{"formula": "NiCo2Y3 (110)", "sg": "P4/mmm", "case": "4.7 Å thick film", "xc": "DFT-HSE06", "remark": "doubtful", "density of states within about 0.2 eV of the Fermi energy [states/eV per atom]": 0.484}
{"formula": "In3CuP2S2", "sg": "P-4m2", "case": "Bi substituting for S, site fraction 1/8", "xc": "r2SCAN+rVV10", "remark": "doubtful", "total spin magnetic moment of the cell [μB]": 0.333, "largest single-site spin moment (m_max) [μB]": 0.066}
{"formula": "Zr2HfS6", "sg": "R-3", "case": "two-dimensional crystal, 1L", "xc": "r2SCAN+D3(BJ)", "cleavage energy Ecl [J m-2]": 0.33}
{"formula": "chalcopyrite ZnSiAs2", "case": "Hf substituting for Zn, 25% Hf substitution", "xc": "DD-PBE0", "remark": "doubtful: a hybrid seldom loses a moment, so this one has probably kept a false state from its start", "computed max. energy gap near EF [eV]": 0.984, "computed highest occupied to lowest unoccupied eigenvalue gap [eV]": 0.000, "total spin magnetic moment of the cell [μB]": 0.000, "largest single-site spin moment (m_max) [μB]": 0.002, "experimental value": "undoped ZnSiAs2 (chalcopyrite, I-42d): band gap = 1.74 eV (300 K)"}
{"formula": "Hf5C3Sn2", "sg": "P-1", "xc": "DFT-HSE06", "density of states within about 0.4 eV of the Fermi energy [states/eV per atom]": 0.226}
{"formula": "Ga2GeS (110)", "sg": "I-42d", "case": "4.0 Å thick film", "xc": "DFT-HSE06", "computed lowest direct bandgap [eV]": 2.212}
{"formula": "GdLiO2 (001)", "sg": "Pnma", "case": "7.9 Å thick film", "xc": "DFT-PBEsol", "computed Eg [eV]": 1.99}
{"formula": "PtTcO4", "sg": "P21/c", "xc": "DFT-PBEsol", "atomic volume [Å³/atom]": 10.7}
{"formula": "VO (001)", "sg": "P4/nmm", "case": "13.4 Å thick film", "xc": "DFT-PBEsol", "remark": "doubtful", "largest single-site spin moment (m_max) [μB]": 1.242}
{"formula": "TiSiO4", "sg": "F-43m", "case": "neutral Li interstitial, 24-atom cell, from the pure elements", "xc": "DFT-r2SCAN", "defect formation enthalpy ΔHf [eV]": 1.09}
{"formula": "Al3Pt (100)", "sg": "Pnma", "case": "3.4 Å thick film", "xc": "DFT-PBEsol", "work function Φ [eV]": 4.58}
{"formula": "RuHf2", "sg": "P4/mmm", "xc": "DFT-PBEsol", "density of states within about 0.2 eV of the Fermi energy [states/eV per atom]": 0.692}
{"formula": "Ru3MoV2", "sg": "P4/mmm", "case": "neutral vanadium-on-Ru antisite defect (14-fold site), 24-atom host supercell", "xc": "DFT-r2SCAN", "density of states within about 0.4 eV of the Fermi energy [states/eV per atom]": 0.793}
{"formula": "GeO2 (001)", "sg": "Pnma", "case": "12.2 Å thick film", "xc": "DFT-HSE06", "avg. NN distance rNN [Å]": 1.783, "film thickness measured between the outermost atomic centers [Å]": 10.85, "separation of the closest pair of atoms [Å]": 1.736}
{"formula": "TiHf2GeO8", "sg": "Cmmm", "case": "Si substituting for Ge, site fraction 1/4", "xc": "DFT-HSE06", "computed max. energy gap near EF [eV]": 3.422, "computed highest occupied to lowest unoccupied eigenvalue gap [eV]": 3.422}
{"formula": "ordered LaSe1.5S0.5", "sg": "Imm2", "xc": "DFT-HSE06", "atomic volume [Å³/atom]": 28.9}
{"formula": "ordered Sc0.5Ga0.5N", "sg": "R-3m", "case": "neutral Ga-on-Sc antisite defect, 28-atom host supercell", "xc": "GW (G0W0@PBE)", "computed max. energy gap near EF [eV]": 2.807, "computed highest occupied to lowest unoccupied eigenvalue gap [eV]": 2.807}
{"formula": "Ga4SrO7", "sg": "C2/c", "xc": "PBEsol+D3(BJ)", "remark": "doubtful: it includes the strain energy of another functional's geometry", "formation energy from the elements [eV/atom]": -2.19}
{"formula": "InGa2Al3P6", "sg": "C2", "xc": "PET-OMAD-S (machine-learned potential)", "formation energy from the elements [eV/atom]": -0.45}
{"formula": "La3PSe2", "sg": "Immm", "case": "(001) surface, 6.4 Å film", "xc": "DFT (LDA)", "remark": "doubtful", "work function Φ [eV]": 2.92}
{"formula": "PtVTiSe6", "sg": "Cm", "case": "two-dimensional crystal, 1L", "xc": "rVV10", "formation energy from the elements [eV/atom]": -0.55}
{"formula": "Ba2Au6ZnGa", "sg": "R-3m", "case": "Al substituting for Ga, 1 in 4", "xc": "DFT-HSE06", "remark": "doubtful: it includes the strain energy of another functional's geometry", "energy of substitution [eV]": -0.36}
{"formula": "Pd2Co2Ti3As4", "sg": "Pm", "xc": "DFT-r2SCAN", "density of states within about 0.4 eV of the Fermi energy [states/eV per atom]": 0.633}
{"formula": "AuPt2Ru (11-20)", "sg": "R-3m", "case": "5.5 Å thick film", "xc": "DFT-r2SCAN", "density of states within about 0.2 eV of the Fermi energy [states/eV per atom]": 1.122}
{"formula": "Co2PtPd", "sg": "P4/mmm", "xc": "EAM (force field)", "frequency of the lowest Γ-point optical mode (negative values denote imaginary frequencies) [1/cm]": 57.71}
{"formula": "InFeHf2 (110)", "sg": "P4/mmm", "case": "6.4 Å thick film", "xc": "DFT-HSE06", "computed Eg [eV]": 0.00}
{"formula": "HgCd4S4Te", "sg": "Imm2", "xc": "PET-OMat-S (machine-learned potential)", "frequency of the lowest Γ-point optical mode (negative values denote imaginary frequencies) [1/cm]": 26.81}
{"formula": "AlOCl", "sg": "Pca21", "case": "two-dimensional crystal, 1L", "xc": "rMS-RPBEl", "computed Eg [eV]": 5.06}
{"formula": "CaSnO3", "sg": "R-3", "case": "Cu substituting for Ca, 1 in 8", "xc": "HSEsol", "computed highest occupied to lowest unoccupied eigenvalue gap [eV]": 2.762, "total spin magnetic moment of the cell [μB]": 1, "largest single-site spin moment (m_max) [μB]": 0.796}
{"formula": "ordered Sn0.2Ge0.8", "sg": "C2/m", "case": "neutral Ge vacancy (site 4 of 4), 30-atom host supercell", "xc": "DFT-PBEsol", "remark": "doubtful: it relaxed to a cell whose proportions differ from the given one's by over 8%", "density of states within about 0.4 eV of the Fermi energy [states/eV per atom]": 0.247}
{"formula": "CuPd2Mg", "sg": "P4/mmm", "case": "neutral Cu-on-Pd antisite defect, supercell size: 32 atoms, reference: pure elements", "xc": "DFT-r2SCAN", "defect formation enthalpy ΔHf [eV]": 0.87}
{"formula": "Ba2ZrTiO6", "sg": "Fm-3m", "xc": "r2SCANh", "computed max. energy gap near EF [eV]": 3.623, "computed highest occupied to lowest unoccupied eigenvalue gap [eV]": 3.623, "experimental value": "Ba2ZrTiO6 (alloy, Pm-3m): band gap = 3.3 eV (diffuse reflectance)"}